According to r2SCAN, NiFeN (P4/mmm) has a formation energy of -0.03 eV per atom.
According to r2SCAN, Mn2IrTe (P4/nmm) has a magnetic moment of 0.00 μB per atom.
At the r2SCAN+rVV10 level, KBa4Sb3O (I4/mcm) shows a strain at the best match to Si(001) that keeps its symmetry of 13.0 % and a strain at the best simple match to Si(001) of 13.0 %.
According to r2SCAN, Ba2AlF7 (P42/m) has an electronic permittivity of 2.09, a lowest optical vibration at Γ of 61 cm⁻¹ and a highest vibration at Γ, with the longitudinal shift of 675 cm⁻¹.
At the r2SCAN level, rhombohedral lanthanum ferrite shows a largest atomic moment of 3.79 μB, a magnetisation of 0.00 T and a lead of parallel spins over the best other order of -326 meV per magnetic atom. Experimentally, LaFeO3 (orthoferrite (perovskite), Pnma) has a saturation magnetisation of 0.00829 T (298 K, weak net moment of canted antiferromagnet). Experimentally, LaFeO3 (orthorhombic perovskite, Pnma) has an ordered moment of 4.6 μB (for Fe).
At the r2SCAN level, Mn5Co2Al3 (P4/mmm) shows a volume of 12.9 Å³ per atom.
At the PBEsol level, LiF (Fm-3m) shows a work of adhesion to Li(001) by PBEsol of 0.07 J/m².
At the r2SCAN linear response, mean field level, KCoO2 (I-42d) (transition: Néel) shows a mean-field Néel temperature by linear response of 1260 K.
According to r2SCAN, NaFeO2 (sodium ferrite) (I-42d) has a magnetic moment of 0.00 μB per atom. Experimentally, NaFeO2 (R-3m) has a saturation moment per atom of 1.25 μB (in a saturating field, pulsed-field magnetization to 25 T).
At the r2SCAN level, TiFe2Be (Fm-3m) shows a density of 6.30 g/cm³, an energy above competing phases of 247 meV/atom, a cohesive energy of 4.45 eV/atom and a states at Fermi level of 0.79 per eV per atom.
According to r2SCAN, Mn6Co4Al5 (I4/mmm) has a volume of 12.4 Å³ per atom.
At the r2SCAN level, LaBr (lanthanum monobromide) (R-3m) shows a formation energy of -1.51 eV per atom.
At the r2SCAN level, ScNi4B (P-6m2) shows a density of 6.97 g/cm³, an energy above competing phases of 219 meV/atom, a cohesive energy of 5.05 eV/atom and a states at Fermi level of 0.73 per eV per atom.
According to r2SCAN, Pr2CBr (P63/mmc) has a formation energy of -1.08 eV per atom.
At the r2SCAN level, CaCoN (P42/mmc) shows a formation energy of -0.71 eV per atom.
According to r2SCAN, ScNi2 (Fd-3m) has a magnetic moment of 0.00 μB per atom.
At the r2SCAN+U level, ReO3-type iron(III) fluoride (Pm-3m) shows a calculated band gap of 4.29 eV.
At the r2SCAN+U level, LaMnFeO6 (P312) shows a density of 5.24 g/cm³.
According to r2SCAN, BaAl2O4 (barium aluminate) (I-4) has a strain at the best match to Si(001) that keeps its symmetry of 0.5 %, a smallest cell that fits Si(001) within 2% of 30 Å², a strain at the best simple match to Si(001) that keeps its symmetry of 0.5 % and a strain at the best simple match to Si(001) of 0.5 %.
At the r2SCAN+rVV10 level, KBa2SbO (P4/mmm) shows a volume of 30.2 Å³ per atom.
According to r2SCAN+U, LiFe2F6 (P42nm) has a density of 3.82 g/cm³ and an energy above competing phases of -12 meV/atom.
At the r2SCAN level, HfRe (Pm-3m) shows a volume of 17.4 Å³ per atom.
At the r2SCAN+U level, NaMn2GaO4 (I-42m) shows a magnetic moment of 0.00 μB per atom.
At the PBE level, KMnSb (P4/nmm) shows a calculated least direct gap of 0.79 eV.
At the r2SCAN level, BaCoS2 (Pmmn) shows a magnetic moment of 0.00 μB per atom.
According to r2SCAN, MnAs (manganese arsenide) (F-43m) has a density of 4.61 g/cm³, an energy above competing phases of 282 meV/atom, a cohesive energy of 3.21 eV/atom and a states at Fermi level of 0.35 per eV per atom. Experimentally, MnAs (P63/mmc) has a density of 6.18 g/cm³.
According to r2SCAN+U+rVV10, cubic cesium manganese chloride has a formation energy of -1.98 eV per atom. Experiment gives CsMnCl3 (CsMnCl3-I, rhombohedral, R-3m) a formation enthalpy of -228.8 kcal/mol (298 K, solution calorimetry).
At the r2SCAN level, ThMn2Si2 (I4/mmm) shows a largest atomic moment of 3.35 μB, a magnetisation of 0.00 T, a size of the spin polarisation at Fermi level of 0.0 % and a lead of parallel spins over the best other order of -106 meV per magnetic atom. As measured, it has an ordered moment of 1.75 μB (tetragonal, for Mn).
According to r2SCAN, MnNiAl (P4/mmm) has a volume of 12.4 Å³ per atom.
At the r2SCAN level, Mn2Co3Ni2Ga (P4mm) shows a volume of 11.8 Å³ per atom.
At the r2SCAN level, Mn2Co4SiB (P4/mmm) shows a largest atomic moment of 2.93 μB, a magnetisation of 1.29 T, a size of the spin polarisation at Fermi level of 90 % and a lead of parallel spins over the best other order of 83 meV per magnetic atom.
At the r2SCAN level, Be3Co2S5 (I-4m2) shows a strain at the best match to Ni(001) that keeps its symmetry of 1.1 %, a smallest cell that fits Ni(001) within 2% of 12 Å², a strain at the best simple match to Ni(001) that keeps its symmetry of 1.1 % and a strain at the best simple match to Ni(001) of 1.1 %.